Computed values

Q: What does DFT (PBEsol) give for a Sn dopant on an Al site in trigonal Al₂ZrSr₃O₉ (P3̄m1, trigonal) (substituted fraction x = 1/4)?
A: The energy of substitution is 2.14 eV.

Task: estimate the HSE06 hybrid DFT result for Hf3Ir2RhAl3 (P-62m).
Answer: electronic DOS in a window of about ±0.2 eV centered on the Fermi energy 0.370 states/eV per atom

Q: What does optPBE-vdW give for a (010)-oriented orthorhombic AlZn₅Y₆ surface (Cmmm, orthorhombic) (15.0 Å thick film) (remark: doubtful: it includes the strain energy of another functional's geometry)?
A: The specific surface energy is 1.10 J/m^2.

Task: estimate the AM05 result for Zr substituting for Nb in HfTaNb (P3m1) (1 in 9) (remark: doubtful: it includes the strain energy of another functional's geometry).
Answer: energy of substitution 0.27 eV

Q: What does r2SCAN meta-GGA give for hexagonal Rb₂K₄SbBi (P6̄m2, hexagonal)?
A: The lattice parameter a is 6.324 Å and the c-axis length is 10.80 Å.

Task: estimate the r2SCAN meta-GGA result for a (110)-oriented tetragonal NiPt₂CoFe₆ surface (P4mm, tetragonal) (5.8 Å thick film).
Answer: specific surface energy 2.34 J/m^2

Task: estimate the r2SCAN meta-GGA result for a neutral Al vacancy (site 2 of 2) in orthorhombic ordered Nb₃In₀.₂₅Al₀.₇₅ (Pmmm, orthorhombic) (32-atom supercell).
Answer: mean outward NN displacement Δr around the defect 0.011 Å and largest host-atom relaxation distance 0.040 Å

Task: estimate the r2SCAN meta-GGA result for the (110) surface of AuZn4Ga (P4/mmm) (4.8 Å film).
Answer: mean distance to the closest neighbouring atom 2.590 Å, z_max − z_min of the slab's atomic positions 2.673 Å and shortest interatomic distance d_min 2.571 Å

Q: What does HSEsol give for a (100)-oriented tetragonal B₅N₄P surface (I4̄, tetragonal) (12.1 Å thick film)?
A: The ionization potential is 5.67 eV.

Task: estimate the DFT (PBEsol) result for the (110) surface of Rb2AgNiF6 (Fm-3m) (11.9 Å film).
Answer: electronic DOS in a window of about ±0.2 eV centered on the Fermi energy 0.134 states/eV per atom, degree of spin polarisation around E_F 99.69 % and maximum spin magnetic moment on a single atom 0.940 μB

Q: What does r2SCAN meta-GGA give for a Fe dopant on a Ta site in cubic Ta₂Ca₂O₇ (Fd3̄m, cubic) (substituted fraction x = 1/8)?
A: The net spin magnetization integrated over the cell is 3 μB and the maximum spin magnetic moment on a single atom is 2.423 μB.

Q: What does DFT (PBEsol) give for tetragonal ZnAgTi₄ (P4/mmm, tetragonal)?
A: The atomic volume is 16.1 Å^3/atom.

Task: estimate the GAM result for a slab model of the (110) surface of Pd₂Sc₃Mg (about 12 Å thick, with cadmium in place of the outermost magnesium).
Answer: electronic DOS in a window of about ±0.2 eV centered on the Fermi energy 1.039 states/eV per atom

Q: What does r2SCAN+D3(BJ) give for the (10-10) surface of Sr2MgS3 (P-3m1) (7.0 Å film)?
A: The ionization potential is 4.84 eV.

Task: estimate the DFT (PBEsol) result for hexagonal Ga₃IrMg₃Ge₂ (P6̄2m, hexagonal) (remark: without LO-TO splitting).
Answer: highest optical phonon frequency at Γ 238 cm⁻¹

Q: What does HSE06+D3 give for orthorhombic SrO₄Cl₂ (Ccce, orthorhombic)?
A: The lattice parameter a is 5.956 Å, the length of lattice vector b is 13.08 Å, the c-axis length is 5.923 Å, the crystal density is 3.203 g/cm³, the mean distance to the closest neighbouring atom is 1.702 Å and the average interlayer distance d is 6.540 Å.
In the lab, SrO4Cl2 (Ccce) shows a = 5.98, b = 12.752, c = 5.979 Å (293 K, diffraction, on the paper's own axes). In the lab, SrO4Cl2 (phase not stated) shows a density of 3.23 g/cm³ (298 K).

Q: What does DFT (PBEsol) give for a (010)-oriented monoclinic ZrTe₂ surface (C2/m, monoclinic) (5.8 Å thick film)?
A: The specific surface energy is 0.98 J/m^2.

Q: What does HSE03 give for a (0001)-oriented rhombohedral Mo₂W₂Ta surface (R3̄m, rhombohedral) (4.6 Å thick film) (remark: doubtful: it includes the strain energy of another functional's geometry)?
A: The specific surface energy is 3.18 J/m^2.

Q: What does r2SCAN meta-GGA give for the (100) surface of Rb2TiCl4Br2 (I4/mmm) (10.7 Å film)?
A: The ionization potential is 7.01 eV.

Q: What does MACE-MPA-0 (machine-learned potential) give for a neutral S-on-Pt antisite defect (next to 3 S, 1 Se and 2 Te) in monoclinic Pt₂S₂SeTe (Cm, monoclinic) (pure-element reservoirs, 36-atom supercell) (remark: doubtful: it includes the strain energy of another functional's geometry)?
A: The energy of formation is 2.15 eV.

Task: estimate the r2SCAN meta-GGA result for trigonal Al₃InAs₃Sb (P3m1, trigonal).
Answer: directionally averaged hole effective mass (harmonic mean) 0.247 mₑ

Task: estimate the HSE06 hybrid DFT result for monoclinic Zr₃Ba₂O₈ (C2/m, monoclinic).
Answer: calculated width of the largest electronic gap close to E_F 5.472 eV and calculated occupied-unoccupied gap 5.472 eV

Task: estimate the BEEF-vdW result for an O dopant on a N site in tetragonal NbCrCN (P4/mmm, tetragonal) (substituted fraction x = 1/8) (remark: doubtful: it includes the strain energy of another functional's geometry).
Answer: energy of substitution -2.02 eV

Q: What does DFT (PBEsol) give for a (100)-oriented orthorhombic Ga₃In₂AsSb₄ surface (Imm2, orthorhombic) (4.4 Å thick film)?
A: The ionization potential is 4.74 eV.